ScNbO₄ [C2/c, no. 15] by rSCAN → calculated E_g^dir 3.909 eV; vs experimental value: ScNbO4 (P2/c): optical gap 4.8 eV (from a fit with excitons, not a Tauc plot, at room temperature, by diffuse reflectance, on a powder)
Y₆Pd₂LiZn₃ [I4mm, no. 107] by DFT (PBEsol) → minimum optical phonon frequency ω_min at the Γ point (imaginary modes negative) 48.60 1/cm